We ran rVV10 on C14H16Ag2N6O8 (No. 2) (at 2 GPa) and found that its V/N is 9.1 Å^3/atom. Experimentally, C14H16Ag2N6O8 (P-1) at ambient pressure has a volume of 9.93 Å³/atom (173 K, diffraction).
We ran r2SCAN on LaAu4Ag (F-43m) and found that its V/N is 20.5 Å^3/atom.